Simulation summary

monoclinic In$_{4}$As$_{3}$Sb (space group No. 8) (uniaxial strain ε = -0.8% along [100]) was studied in GGA-PBEsol, where its cell parameter a equals 14.42 Å, its b equals 4.388 Å, its c-axis lattice parameter equals 7.616 Å, its volumetric mass density equals 5.638 g/cm³, its mean nearest-neighbour distance equals 2.649 Å and its min. In–1NN distance equals 2.615 Å. tetragonal WSi$_{2}$ (uniaxial strain ε = -2% along [001]) was studied in GGA-PBEsol, where its cell parameter a equals 3.216 Å, its c-axis lattice parameter equals 7.664 Å, its volumetric mass density equals 10.06 g/cm³, its mean nearest-neighbour distance equals 2.548 Å, its min. Si–1NN distance equals 2.541 Å and its distance from Si to its farthest first-shell neighbor equals 2.615 Å. When unstrained WSi2 (MoSi2 type, I4/mmm) is measured, a = 3.21 Å. When unstrained WSi2 (tetragonal MoSi2 type, I4/mmm) is measured, the density is 9.88 g/cm³. rhombohedral InCrO$_{3}$ (space group No. 161) was studied in GGA-PBE, where its cell parameter a equals 5.306 Å, its c-axis lattice parameter equals 13.86 Å, its volumetric mass density equals 6.335 g/cm³ and its mean nearest-neighbour distance equals 2.019 Å. Within r²SCAN, ordered Ba0.5Sr0.5HfO3 (space group P4/mmm) (-1% strain applied along the [001] axis) is found to have a cell parameter a of 4.142 Å, a c-axis lattice parameter of 8.186 Å, a volumetric mass density of 8.014 g/cm³, a mean nearest-neighbour distance of 2.223 Å, a min. Hf–1NN distance of 2.021 Å and a distance from Hf to its farthest first-shell neighbor of 2.072 Å. Within GGA-PBEsol, monoclinic Pt$_{3}$NiGe$_{2}$Si$_{2}$ (space group No. 6) ((001)-plane biaxial strain: -1.5%) is found to have a cell parameter a of 5.492 Å, a b of 3.501 Å, a c-axis lattice parameter of 6.047 Å, a volumetric mass density of 12.07 g/cm³, a mean nearest-neighbour distance of 2.407 Å and a min. Pt–1NN distance of 2.408 Å. Within DFT-LDA, sederholmite (NiSe) is found to have a cell parameter a of 3.621 Å, a c-axis lattice parameter of 5.041 Å, a volumetric mass density of 7.988 g/cm³, a mean nearest-neighbour distance of 2.441 Å, a min. Ni–1NN distance of 2.441 Å and a distance from Ni to its farthest first-shell neighbor of 2.520 Å. When it is measured, a = 3.7, c = 5.3 Å (NiAs type) and the density is 7.2 g/cm³ (hexagonal, 298 K). Within PBE+D3(BJ), trigonal TiS$_{2}$ (space group No. 164) is found to have a cell parameter a of 3.359 Å, a c-axis lattice parameter of 5.502 Å, a volumetric mass density of 3.458 g/cm³ and a mean nearest-neighbour distance of 2.410 Å. In experiments on it, a = 3.407, c = 5.695 Å (1T, CdI2-type) and the density is 3.22 g/cm³ (approximate). monoclinic HfTiMo$_{2}$Si$_{8}$ (space group No. 6) was studied in r²SCAN, where its cell parameter a equals 7.078 Å, its b equals 3.529 Å, its c-axis lattice parameter equals 7.282 Å, its volumetric mass density equals 6.040 g/cm³, its mean nearest-neighbour distance equals 2.490 Å and its β (conventional cell) equals 103.6 degrees.